Simulation summary

1. Ir2ScSi2 (No. 14): DFT (r2SCAN) volume 15 Å^3/atom
2. Cs6Tl2Pb3Sn4 (P1): mBJ calculated Tran–Blaha modified Becke–Johnson (TB-mBJ) electronic band gap 1.44 eV
3. ReRbF6 (No. 166): DFT (r2SCAN) largest local moment 0.91 μ_B, volume magnetization μ_0M 0.18 T, ferromagnetic stabilization energy relative to the lowest competing magnetic order 0.0 meV per magnetic atom
4. ordered AgI0.5Cl0.5 (No. 155): DFT (r2SCAN) D_calc 4.06 g/cm^3, signed distance to the hull of all other phases (positive above) 90 meV/atom, cohesive energy of the solid 2.46 eV per atom
5. NO2 (No. 160): r2SCAN+D4 formation enthalpy -0.1 eV per atom
6. CdI2 (No. 166): HSE06+D3 magnetic moment 0.0 μB per atom
7. Sr2Ac6O11 (R-3m), compare: mixture: DFT (PBEsol) V_0 (PBEsol) 17.84 Å^3/atom, formation energy calculated with the PBEsol functional -3.210 eV per atom
8. AsI3 (No. 148): r2SCAN+rVV10 magnetic moment 0.0 μB per atom
9. NiCeC2 (No. 38): DFT (r2SCAN) D_calc 7.02 g/cm^3, signed distance to the hull of all other phases (positive above) -46 meV/atom, cohesive energy of the solid 6.30 eV per atom, density of states at the Fermi level 0.45 per eV per atom
10. Ni2CsS2 (No. 139): DFT (r2SCAN) (remark: the magnetic order is undecided) magnetic moment 0.0 μB per atom
11. Cr3InZn2O8 (No. 5): a test of r2SCAN's magnetic order (no splitting calculated) HSE06 mean altermagnetic band splitting 0.000 eV
12. MgBe(BH4)4 (P-4): r2SCAN+rVV10 formation enthalpy -0.1 eV per atom
13. TlF (I-43d): r2SCAN+rVV10 volume 25 Å^3/atom [measured: TlF (Pma2): volume 20.52 Å³/atom (diffraction)]
14. MnSbO3 (No. 62): r2SCAN+U formation enthalpy -1.6 eV per atom
15. Cs2K2OsO4 (C2/m): DFT (r2SCAN) volume 22 Å^3/atom
16. ZnNiCr8 (No. 99): DFT (PBE) largest local moment 1.77 μ_B, volume magnetization μ_0M 0.01 T, magnitude of the spin polarisation P at the Fermi energy 26 %
17. NaVN2 (Cmce): DFT (r2SCAN) D_calc 2.91 g/cm^3, cohesive energy of the solid 4.65 eV per atom
18. AlOCl (No. 137): hybrid DFT (HSE06) calculated band gap 6.5 eV
19. Mn4Sr4O11 (No. 38): DFT (PBEsol) formation enthalpy -2.4 eV per atom
20. Te7SCl2 (No. 1): r2SCAN+D4 D_calc 4.56 g/cm^3, signed distance to the hull of all other phases (positive above) 61 meV/atom
21. AuBaF (No. 129): DFT (PBE) volume 25 Å^3/atom
22. NiCeSb (No. 194): DFT (r2SCAN) volume 23 Å^3/atom
23. Li5MgZnN3 (R3m): DFT (r2SCAN) D_calc 2.97 g/cm^3, signed distance to the hull of all other phases (positive above) 14 meV/atom, cohesive energy of the solid 3.06 eV per atom
24. SrO2 (No. 139): hybrid DFT (HSE06) magnetic moment 0.0 μB per atom